Calculated properties

Compound  Symmetry  Theory  Remark  Energy of formation [eV per atom]  experiment
Mg₃LiTlO₄  Cm, monoclinic  BEEF-vdW  -  -2.19  -
Ga₃Rh  Pm3̄m, cubic  DFT-r2SCAN  -  -0.14  Ga3Rh (P42/mnm): formation enthalpy = -179 kJ/mol (by direct synthesis calorimetry)
Al₃InNSb₃  R3m, rhombohedral  DFT-HSE06  -  -0.14  -
HfTi3Pd2  P4mm  DFT (LDA)  -  -0.48  -
Sn₃InRh₂  Fmm2, orthorhombic  DFT-PBEsol  -  -0.44  -
ZnCd₄STe₄  Cm, monoclinic  SCAN+rVV10  doubtful: it includes the strain energy of another functional's geometry  -0.50  -
AlTiSc₂C  P4/mmm, tetragonal  MACE-MPA-0 (machine-learned potential)  -  -0.58  -
Pd₂YP₂  P4/mmm, tetragonal  LAK  -  -0.83  -
MgPd3Ag2  P-3m1  PET-OMat-S (machine-learned potential)  -  -0.33  -
Ir₃Rb₂CsO₆  Cm, monoclinic  DFT-HSE06  -  -0.86  -
AgSrO₂  P4/mmm, tetragonal  r2SCAN-L  -  -1.66  -
CdMg₃Se₄  P4̄3m, cubic  PET-OMAD-S (machine-learned potential)  -  -1.05  -